Simulation summary

We ran HSE06 on ordered Ba0.25Sr0.75Se0.25Te0.75 in Amm2, No. 38 ((010) in-plane biaxial strain of +1%) and found that its lattice constant a is 4.762 Å, its lattice constant b is 13.36 Å, its lattice constant c is 9.540 Å, its density is 4.716 g/cm³, its mean distance to the nearest neighbour is 3.295 Å and its shortest distance from Ba to its first shell of neighbours is 3.353 Å.

When CoIn2 in Fddd, No. 70 (at a pressure of 5 GPa) is calculated with r²SCAN, the lattice constant a is 5.102 Å, the lattice constant b is 9.304 Å, the lattice constant c is 17.42 Å, the density is 9.271 g/cm³, the mean distance to the nearest neighbour is 2.622 Å and the shortest distance from Co to its first shell of neighbours is 2.614 Å. In the lab, CoIn2 (CuMg2 type, Fddd) at ambient pressure shows a density of 8.68 g/cm³. In the lab, CoIn2 (Fddd) shows a = 5.3, b = 9.405, c = 17.858 Å (295 K, X-ray diffraction, on the paper's own axes).

We ran r²SCAN on Nb6Cr2Sn in Imm2, No. 44 ((001) in-plane biaxial strain of -3%) and found that its lattice constant a is 3.148 Å, its lattice constant b is 9.302 Å, its lattice constant c is 10.09 Å, its density is 8.768 g/cm³, its mean distance to the nearest neighbour is 2.657 Å and its shortest distance from Nb to its first shell of neighbours is 2.585 Å.

We ran r2SCAN+D3(BJ) on copper(II) metaarsenite in P4_2/mbc, No. 135 and found that its lattice constant a is 8.544 Å, its lattice constant c is 5.533 Å, its density is 4.562 g/cm³, its mean distance to the nearest neighbour is 1.811 Å, its shortest distance from As to its first shell of neighbours is 1.771 Å and its longest distance from As to its first shell of neighbours is 1.828 Å. In the lab, CuAs2O4 (P42/mbc) shows a = 8.59, c = 5.57 Å (trippkeite, single crystal, X-ray diffraction) and a density of 4.49 g/cm³ (trippkeite, single crystal).